NaPbSb (space group P4/nmm) by r2SCAN+rVV10 -> DOS within ~0.2 eV of E_F 0.154 states/eV per atom
Ba2LuO3Cl (space group P4/nmm) by DFT (PBEsol) -> B_0 73 GPa
Hf₃PtSe₆Te₂ (space group P2/m) by DFT (r2SCAN) (remark: doubtful: it includes the strain energy of another functional's geometry) -> formation energy per atom -1.18 eV per atom
Be₂HgZnTe₄ (space group Pmm2) by DFT (r2SCAN) (remark: without LO-TO splitting) -> top zone-centre optical mode 446 cm⁻¹
Mg2AgAlS4 (space group I-42m) by hybrid DFT (HSE06) -> calculated band gap 3.48 eV
HfZr₂Zn₃ (space group P4/mmm) by DFT (PBEsol) -> DOS within ~0.2 eV of E_F 0.243 states/eV per atom, Hill-averaged shear modulus G_H 52.30 GPa, Young's modulus (Voigt–Reuss–Hill average) 137.2 GPa, c11 157.3 GPa, c12 103.0 GPa, c13 104.2 GPa
spinel Hf₃N₄ by DFT (r2SCAN) -> lowest ω_opt(Γ) (< 0 if imaginary) 64.47 cm⁻¹
Mo₃Ir (space group P2/m) by DFT (r2SCAN) -> avg. NN distance at the Ir site (14 neighbors) 2.880 angstrom
In₂AgZn (space group P4mm) by hybrid DFT (HSE06) -> DOS within ~0.2 eV of E_F 0.304 states/eV per atom
Cu₃AsS₄ (space group I4̄2m) by hybrid DFT (HSE06) (remark: doubtful) -> calculated band gap 1.19 eV [experiment: band gap 1.2 eV]
LiAuTe (space group F4̄3m) by PET-MAD-S 1.6 (machine-learned potential) -> Hill-averaged shear modulus G_H 18.41 GPa, Young's modulus (Voigt–Reuss–Hill average) 49.79 GPa, c11 67.47 GPa, c12 50.29 GPa, c44 30.49 GPa, isotropic Poisson ratio (VRH) 0.352
YAu₂Ga₂ (space group I4/mmm) by MS-B86bl -> formation energy per atom -0.72 eV per atom